[DFT-PBEsol] GaPd2Pt (P4/mmm): V/N = 14.5 Å^3/atom
[DFT-HSE06] AlAg4Ca5 (P4/mmm): V/N = 26.2 Å^3/atom
[DFT-HSE06] CrPS3 (C2/m), same cell size and shape as CrPSe3: highest spin moment of any atom = 3.185 Bohr magnetons
[r2SCAN+D3(BJ)] ordered TaSe0.75S1.25 (Cm), 58% unlike-species pairs, Cm ordering: enthalpy of formation = -1.13 eV atom⁻¹
[DFT-r2SCAN] ordered Ni2Si0.5Ge0.5 (Pmn21): density = 8.335 g/cm^3, mean nearest-neighbour (NN) spacing = 2.323 Å, a-axis lattice constant = 3.727 Å, b-axis length = 5.059 Å, unit-cell parameter c = 7.091 Å, mean distance between the nickel site and the 13 closest atoms = 2.563 Å
[DFT-HSE06] SnInAu2 (Pmmn), geometry optimized from Pmmn: computed electronic band gap = 0.00 eV
[DFT-r2SCAN] Heusler GaCo2Fe: V/N = 11.4 Å^3/atom [observed: volume = 11.80 Å³/atom (diffraction)]
[DFT-HSE06] FeAlO3 (R-3c): magnetic moment per atom = 1.00 Bohr magnetons per atom [observed: FeAlO3 (orthorhombic, Pna21): saturation moment per atom = 0.08 μB (powder, approximate, spontaneous magnetization per Fe)]